Calculated properties

Calculations on a neutral platinum-site vacancy (V_Pt) (next to 10 Ag and 2 Pt) in monoclinic Pt₂Ag₃ in P2/m, no. 10 (supercell of 40 atoms, under silver-rich conditions) with r2SCAN+SOC (remark: doubtful: it includes the strain energy of another functional's geometry) yield a ΔEf of 0.91 eV.
Calculations on the (010) monoclinic TiCoNi₄Al₄ surface in Cm, no. 8 (d_slab = 4.1 Å) with HSE06 yield a DOS near EF (about ±0.2 eV) of 0.451 states/eV per atom.
Calculations on zinc-site copper (Cu_Zn) in defect chalcopyrite zinc gallium selenide in I4̄, no. 82 (1 in every 5 substituted) with PET-MAD-S 1.6 (machine-learned potential) yield a ΔE_sub of 1.42 eV.
Calculations on monoclinic V₂GeO₆ in C2/m, no. 12 with r2SCAN yield a length of lattice vector a of 13.85 Å, a lattice constant b of 2.855 Å, a c lattice constant of 4.641 Å, a crystal density of 4.903 g/cm3, a mean NN distance of 1.890 Å and an interaxial angle β in the conventional cell of 93.19 degrees.
Calculations on oxygen-site selenium (Se_O) (3-fold site) in monoclinic RbH₃O₂ in Cc, no. 9 (1 in every 12 substituted) with MS1 yield a theoretical largest energy gap near the Fermi level of 3.212 eV and a theoretical electronic gap between occupied and empty levels of 3.212 eV.
With HSE06, we obtain for the (100) tetragonal Hf₅N₄ surface in I4/m, no. 87 (d_slab = 14.2 Å) a vacuum work function of 2.73 eV.
Calculations on the (001) monoclinic Ag₂Te₂Se surface in C2/m, no. 12 (d_slab = 17.1 Å) with LDA (remark: doubtful: it includes the strain energy of another functional's geometry) yield a surface energy σ of 0.57 J m-2.
Calculations on cubic Mn₄RhAu₃Sb₄ in P4̄3m, no. 215 with PBEsol+DMFT yield a largest screened d-shell local moment in the paramagnetic phase of 3.990 μB and a largest instantaneous d-shell magnetic moment of 4.065 μB.
Calculations on the (112̄0) trigonal CaScCu₂Ga₂ surface in P3̄m1, no. 164 (d_slab = 8.6 Å) with TASK yield a vacuum work function of 3.61 eV.
Calculations on cubic MnFe₂Ge in F4̄3m, no. 216 with HSE06 yield a net spin moment of 2.19 μB/atom. Experiment gives MnFe2Ge (hexagonal DO19, P63/mmc) a saturation moment per atom of 1.255 μB (5 K, vibrating sample magnetometry).
With HSE12, we obtain for tetragonal Ta₅Mo₄ in I4/mmm, no. 139 a theoretical energy gap of 0.00 eV.
Calculations on potassium-site lanthanum (La_K) in monoclinic potassium niobate (KNbO₃) in Pm, no. 6 (1 in every 6 substituted) with r2SCAN-L (remark: doubtful: it includes the strain energy of another functional's geometry) yield a ΔE_sub of -3.27 eV.
With r2SCAN, we obtain for iridium-site scandium (Sc_Ir) in rutile iridium oxide (1 in every 8 substituted) a DOS near EF (about ±0.4 eV) of 0.462 states/eV per atom.
Calculations on a (110)-oriented surface of cubic cadmium polonide (CdPo) in F4̄3m, no. 216 (d_slab = 9.5 Å) with r2SCAN yield a surface energy σ of 0.20 J m-2.
With rVV10, we obtain for a free-standing 2D crystal of monoclinic HfSnSSe₃ in Pm, no. 6 (N = 2 layers) a vacuum work function of 6.04 eV.
Calculations on trigonal Ba₂AlGa₃O₈ in P3, no. 143 with PBEsol yield a formation energy of -2.45 eV per atom.
Calculations on trigonal Pt₂Ge in P31m, no. 157 with OFR2 (remark: doubtful) yield a DOS near EF (about ±0.4 eV) of 0.220 states/eV per atom.
Calculations on a free-standing 2D crystal of monoclinic VSCl in C2/m, no. 12 (layer count 1) with PBEsol+DMFT (remark: doubtful: the cells may be in different spin or electronic states, so their differences needn't come from the stated change) yield a theoretical energy gap of 0.00 eV.
With HISS, we obtain for the (010) surface of Y2ScIn3Se6 in C2/m (18.0 Å film) an electron affinity χ of 2.82 eV.
With SCAN+rVV10, we obtain for a (101̄0)-oriented slab of Ca₂Ag (roughly 7 Å in thickness, outermost Ca sites occupied by Mg) a DOS near EF (about ±0.2 eV) of 0.703 states/eV per atom.
Calculations on a neutral sulfur-site vacancy (V_S) (next to 2 Hf and 1 Pt) in monoclinic HfPt₄S₄Se₆ in C2/m, no. 12 (30-atom supercell, referenced to the pure elements) with HSE06+D3(BJ) (remark: doubtful: it includes the strain energy of another functional's geometry) yield a ΔEf of 2.84 eV.
Calculations on a neutral gold-site vacancy (V_Au) (8-fold site) in tetragonal Sr₄Au₃Bi in I4/mmm, no. 139 (32-atom supercell, referenced to the pure elements) with PET-OMat-S (machine-learned potential) yield a ΔEf of 1.39 eV.
With PBEsol+D3(BJ), we obtain for a neutral gold-site vacancy (V_Au) (site 4 of 4) in rhombohedral Au₄CuInSn₆ in R3, no. 146 (cell size N_atoms = 24) a DOS near EF (about ±0.4 eV) of 0.409 states/eV per atom.
With PET-MAD-S 1.6+D3(BJ) (machine-learned potential), we obtain for monoclinic HfZrSn₂S₈ in C2/m, no. 12 a Voigt–Reuss–Hill shear modulus of 27.86 GPa, a VRH Young's modulus of 69.32 GPa, a Γ-point frequency of the computational cell's topmost phonon branch of 335.8 cm^-1, an E_mix (ref. ZrSnS₄ and HfSnS₄, both Imma) of -1.125 meV/atom, a polycrystalline Poisson's ratio ν (Hill average) of 0.244 and a longitudinal wave velocity of the polycrystalline aggregate of 4.243 km/s.